At the HSE12 level, rock-salt yttrium nitride shows a volume of 15 Å³/atom. Experimentally, it has a volume of 14.50 Å³/atom (diffraction).

According to r2SCAN+D3(BJ)-ATM, lithium hafnium chloride (R-3, #148) has a volume of 22 Å³/atom.